First-principles data

AM05 predicts that Au substituting for Pd (site 1 of 3) in La2Pd4As3P (P-4m2) (1 in 16) (remark: doubtful: it includes the strain energy of another functional's geometry) has a ΔE_sub of 0.79 eV.
LDA gives a nanosheet of Cu₂CrS₄ (No. 111) (1L nanosheet) a conduction band minimum below the vacuum level of 5.37 eV.
r2SCAN+D4 predicts that a sheet of Bi2Sb2S3Te3 (P2/m) (1 layer) has a conduction band minimum below the vacuum level of 4.86 eV.
r2SCAN+D4 predicts that γ-CuI (F-43m) has a calculated energy gap of 1.72 eV. In the lab, it shows a band gap of 2.95 eV.